With HSE06 hybrid DFT, we obtain for cubic lead zirconate in No. 221 a computed smallest direct gap of 3.503 eV.
Calculations on In3AlSb4 in Pmm2 (-1.5% biaxial strain in the (100) plane) with PBE+D3(BJ)+SOC yield a computed smallest direct gap of 0.168 eV.
Calculations on delafossite CuScO2 in R-3m with DFT (PBE) yield a computed smallest direct gap of 2.266 eV. In the lab, it shows an optical gap of 3.88 eV (3-layer polytype, powder, UV-vis absorption spectra).
With DFT-LDA, we obtain for ordered W0.5Mo0.5S1.75Te0.25 in No. 156 a computed smallest direct gap of 1.124 eV.